[DFT (PBEsol)] Al₂Ag₂SeS₃ (C2, No. 5), -3% isotropic strain within the (001) plane: volume = 20.9 A^3/atom
[DFT-LDA] cubic perovskite ZrBaO₃, [111] axis strained by +2.4%, remaining dimensions unchanged (remark: without LO-TO splitting): highest Γ-point phonon frequency = 501 cm⁻¹; vs observed: unstrained ZrBaO3 (cubic perovskite, Pm-3m): highest zone-centre phonon 516 cm⁻¹ (single crystal, infrared reflectivity with Kramers-Kronig analysis)
[DFT-LDA] Ge2SSe (Amm2): lowest zone-center optical phonon frequency (negative if imaginary) = -112.3 cm⁻¹
[GFN1-xTB (tight binding)] SiGe (Pmma, No. 51), -2.4% uniaxial deformation along [001]: volume = 22.9 A^3/atom
[MS2] YLaO₃ (R3̄c, No. 167): volume = 15.3 A^3/atom
[r2SCAN+rVV10] Sb₂Te₃ (R3̄m, No. 166), -1.5% isotropic strain within the (0001) plane: energy difference ΔE with respect to the unstrained lattice = 3.699 meV per atom, average in-plane stress (tensile positive) = -1.196 GPa
[DFT (PBE)] příbramite (CuSbSe₂), +1.2% isotropic strain within the (010) plane: a = 6.543 Å, b lattice parameter = 4.018 Å, unit cell dimension c = 15.20 Å, density = 5.705 g/cm3, average nearest-neighbor distance = 2.486 Å, minimum first-shell distance around Se = 2.428 Å
[PET-OMat-S (machine-learned potential)] WSeO₆ (P2₁, No. 4) (remark: without LO-TO splitting): highest Γ-point phonon frequency = 937 cm⁻¹
[DFT (PBEsol)] Ce2CuS4 (I4/mmm): volume = 20.1 A^3/atom
[DFT (PBEsol)] SnTiSr₂O₆ (I4/m, No. 87): electron effective mass m* = 0.60 mₑ
[SevenNet-l3i5 (machine-learned potential)] MnPdFe₂ (P3m1, No. 156), -1% isotropic strain within the (0001) plane (remark: not the ground state): volume = 11.7 A^3/atom
[PET-MAD-S 1.6 (machine-learned potential)] Sn₂Sb₂Te₅ (P1̄, No. 2), P1̄-ordered, unlike-pair fraction 50%: polycrystalline shear modulus in the Voigt-Reuss-Hill approximation = 18.40 GPa, polycrystalline Young's modulus (Hill) = 44.13 GPa, largest normal-mode wavenumber at the simulation cell's Brillouin-zone center = 148.7 cm⁻¹, energy relative to the Cm ordering = -3.345 meV per atom, ν (Hill average) = 0.199, polycrystalline longitudinal sound velocity = 2.852 km/s
[DFT (PBE)] SnTiBa₂O₆ (Fm3̄m, No. 225) (remark: without LO-TO splitting): highest Γ-point phonon frequency = 708 cm⁻¹
[r2SCAN meta-GGA] Zn2InFeO5 (P63/mmc): net spin moment = 0.56 μB per atom
[WC] C15 Al₂Sc (Fd3̄m, No. 227), +1.5% isotropic strain within the (001) plane: density of states within about 0.2 eV of the Fermi energy = 0.621 states/eV per atom, energy difference ΔE with respect to the unstrained lattice = 5.440 meV per atom, average in-plane stress (tensile positive) = 3.119 GPa
[PET-OMAD-S (machine-learned potential)] delafossite AlCuO₂ (R3̄m, No. 166), -1.2% isotropic strain within the (0001) plane: energy difference ΔE with respect to the unstrained lattice = 3.181 meV per atom, average in-plane stress (tensile positive) = -4.396 GPa
[DFT (PBEsol)] Ti2SnO6 (C222): E_form = -2.44 eV atom⁻¹
[r2SCAN meta-GGA] Au3Cu3Sn2 (Amm2), -1.5% uniaxial strain along [010]: volume = 17.0 A^3/atom
[PBEsol+D3] KAg2PS4 (I-42m), at 2 GPa: electron effective mass m* = 0.22 mₑ
[DFT-LDA] InGaAlP3 (P3m1): hole effective mass mh* harmonically averaged over directions = 0.241 mₑ
[r2SCAN meta-GGA] B₂NP (P3m1, No. 156): lowest zone-center optical phonon frequency (negative if imaginary) = 286.5 cm⁻¹
[PET-OMat-S (machine-learned potential)] NiCoO₂ (R3̄m, No. 166): volume = 9.7 A^3/atom
[PET-MAD-S 1.6 (machine-learned potential)] Cd₂Mg₂SeTe₃ (R3m, No. 160): B0 = 38 GPa
[r2SCAN meta-GGA] Zr₃HfC₃N (R3m, No. 160), +1.6% isotropic strain within the (0001) plane: out-of-plane strain normal to (0001) = -0.784 %